GFN1-xTB (tight binding) gives Ga₂Al₃BAs₆ in #8 (biaxial ε∥ = +1.2%, (010) plane) an energy relative to the unstrained cell of 2.461 meV/atom and a mean in-plane stress, positive in tension of 1.572 GPa.
SevenNet-l3i5 (machine-learned potential) gives La₂ScSn₂ in #71 a bulk modulus of 51 GPa.
Experiment gives unstrained MgTe (phase not stated) a band gap of 3.49 eV. M11 gives B1 MgTe (+1% [001] uniaxial strain) a theoretical band gap of 5.8 eV.
PBEsol predicts that TiRuNi₃Ga₃ in #38 has a density of states within about 0.2 eV of the Fermi level of 0.636 states/eV per atom.
PBEsol predicts that RbCrSe₂O₈ in #147 (two-up, one-down spin sequence) has a mean distance to the nearest neighbour of 1.803 Å.
HSE06 predicts that BaSrCo₂Rh₄In₈ in #10 has a volume of 22 Å³ per atom.
As measured, HfO2 (monoclinic, P21/c) has a smallest direct gap of 5.61 eV (powder, 300 K, diffuse reflectance). LDA (VWN) gives c-HfO₂ a theoretical smallest direct gap of 3.609 eV.
r²SCAN gives TlCdSbBr₆ in #149 a bulk modulus of 16 GPa.